DFT results

monoclinic SnCd3Se2Te2 [Pm] by rVV10 => density of states within about 0.2 eV of the Fermi level 0.274 states/eV per atom
zinc-blende gallium nitride [F-43m] by MS2 => calculated band gap 1.6 eV; vs lab value: band gap = 3.23 eV (cubic, 300 K)
monoclinic In2Ga3AlN6 [Cm], +3% biaxial strain parallel to (001), zero out-of-plane strain by GFN1-xTB (tight binding) => energy relative to the unstrained cell 15.40 meV/atom, mean in-plane stress, positive in tension 5.414 GPa
trigonal Ga3Te2S [P3m1], ordered P3m1 structure with 33% unlike-atom pairs by WC (remark: doubtful: a label or description may not fit the structure that was computed) => density of states within about 0.4 eV of the Fermi level 0.409 states/eV per atom
tetragonal InGa2As2Sb [I-4m2] by PET-OMat-S (machine-learned potential) => elastic constant C44 37.58 GPa, Poisson's ratio (Hill average) 0.256, Vickers hardness (empirical estimate) 4.355 GPa, longitudinal speed of sound in a polycrystal 4.097 km/s, transverse speed of sound in a polycrystal 2.347 km/s, elastic Debye temperature 256.3 K
L10 PtFe [P4/mmm] by PBEsol (remark: not the ground state) => magnetic moment 0.0 μB per atom; vs lab value: net moment = 1.7 μB/atom
1T-platinum ditelluride, under biaxial strain of +1% in the (10-10) plane by rev-vdW-DF2 (remark: doubtful) => mean Fermi velocity 4.987 10⁵ m/s
TaNbSSe3 [P3m1] by r²SCAN => calculated band gap 0.0 eV
tetragonal BaMgAsF [P4/nmm] by r²SCAN => density 4.584 g/cm³, mean distance to the nearest neighbour 2.664 Å, lattice constant a 4.393 Å, mean distance from the Mg site to its 8 nearest neighbours 2.892 Å; vs lab value: a = 4.386, c = 9.592 Å (LaOAgS-type (1111) tetragonal, 293 K, powder XRD)
PbHgS2 [R3m] by GW (G0W0@PBE) => calculated band gap 1.2 eV
tetragonal K2TaSbO6 [P4/mmm] by LDA (remark: doubtful: it includes the strain energy of another functional's geometry) => formation energy -2.5 eV per atom
tetragonal Cu15Al4 [P4/mmm], under biaxial strain of -3% in the (001) plane by LDA => density of states within about 0.4 eV of the Fermi level 0.292 states/eV per atom
rhombohedral Zr4WC5 [R-3m], under biaxial strain of -1% in the (0001) plane by LAK => calculated band gap 0.0 eV
WO3 [Pm-3m], -3% uniaxial strain along [111] by GW (G0W0@PBE) => calculated smallest direct gap 1.926 eV; vs lab value: unstrained WO3 (P21/c): smallest direct gap = 3.5 eV (direct optical gap, photoelectrochemical)
SnBrI, 2D slab, in the PbBrI lattice by PW91 (remark: doubtful) => hole mass (harmonic mean over directions) 1.950 m_e
cubic lutetium monotelluride [Fm-3m], in the LuSe lattice by PBE => elastic constant C44 2.34 GPa, Poisson's ratio (Hill average) 0.382